compound, symmetry, system, functional, result, experimental value
Li2PtGa, "F-43m, No. 216", -, PBEsol, elastic constant C44 66.94 GPa; Poisson's ratio (Hill average) 0.326, -
zinc-blende InP, F-43m, +3% uniaxial strain along [001], GFN1-xTB (tight binding), "energy relative to the unstrained cell 3.645 meV/atom; uniaxial stress, positive in tension 1.518 GPa", -
Rh3Ni, "P-6m2, No. 187", -, PET-OMAD-S (machine-learned potential), volume 12.8 Å³/atom, -
La2O2Se, "P-3m1, No. 164", -, BLYP, volume 21.9 Å³/atom, volume 20.44 Å³/atom (diffraction)